Computed values

With HSE12s, we obtain for trigonal MoRuIrO6 (P3m1) (-0.5% biaxial strain in the (0001) plane) a cell volume per atom of 9.3 Å³/atom.

Calculations on monoclinic Sr2ZnO2Br2 (C2/m) (+0.5% biaxial strain in the (100) plane) with r2SCAN yield a cell volume per atom of 22.1 Å³/atom.

With r2SCAN+SOC, we obtain for hexagonal Hf4GaSnN2 (P-6m2) a cell volume per atom of 15.9 Å³/atom.

With BEEF-vdW, we obtain for monoclinic gallium germanium telluride (C2/m) (+2.25% uniaxial strain along [100]) a cell volume per atom of 30.6 Å³/atom.

Calculations on tetragonal Ga2AsBi (I-42d) with PBEsol yield a cell volume per atom of 26.8 Å³/atom.

Calculations on cubic TaSn (P213) with PET-OMat-S (machine-learned potential) yield a cell volume per atom of 20.3 Å³/atom.

With LDA, we obtain for tetragonal scandium arsenate (I41/a) a cell volume per atom of 9.9 Å³/atom.

Calculations on orthorhombic WAlO4 (Cmmm) with PET-OMAD-S (machine-learned potential) yield a cell volume per atom of 9.9 Å³/atom. In experiments on WAlO4 (C2/m), the volume is 9.78 Å³/atom (diffraction).

With PBEsol, we obtain for A15 Nb3Pt (Pm-3n) a cell volume per atom of 16.9 Å³/atom. Measurements on Nb3Pt (Pm-3n) find a volume of 16.96 Å³/atom (diffraction).

With r2SCAN+D3(BJ), we obtain for rhombohedral beryllium telluride (R-3m) a cell volume per atom of 23.4 Å³/atom.

Calculations on monoclinic PbSn5Se6 (C2/m) with SG4 yield a cell volume per atom of 26.3 Å³/atom.

Calculations on Cu4TiTe4 (I-42m) (-0.75% uniaxial strain along [110]) with r2SCAN yield a cell volume per atom of 23.7 Å³/atom.

With PET-MAD-S 1.6 (machine-learned potential), we obtain for cubic Pt2CuIn (Fm-3m) a cell volume per atom of 15.4 Å³/atom.

With HSE06, we obtain for trigonal SrV2PdSe8 (P-3) a cell volume per atom of 24.8 Å³/atom.

Calculations on rhombohedral LaY3O6 (R3) with r2SCAN+D3(BJ)-ATM yield a cell volume per atom of 15.1 Å³/atom.

Calculations on CsBaCO3F (P-6m2) with SevenNet-l3i5 (machine-learned potential) yield a cell volume per atom of 20.7 Å³/atom.